With DFT (PBE), we obtain for TiW2 (space group I4/mmm) a volume per atom of 16 Å^3/atom.
Calculations on C15 Laves phase TaV2 (-0.8% uniaxial strain along [111]) with PET-OMat-S (machine-learned potential) yield a volume per atom of 15 Å^3/atom. Experiment gives unstrained TaV2 (Fd-3m) a volume of 15.29 Å³/atom (diffraction).